Benchmark for CeIrSn (P-62m)

Lattice constant a: calculated: GGA-PBEsol 7.388 Å | experiment: 7.438 Å
Band gap: calculated: r2SCAN meta-GGA 0.00 eV | experiment: 0 eV (a metal, no gap)
Lattice constant c: calculated: GGA-PBEsol 4.034 Å | experiment: 4.076 Å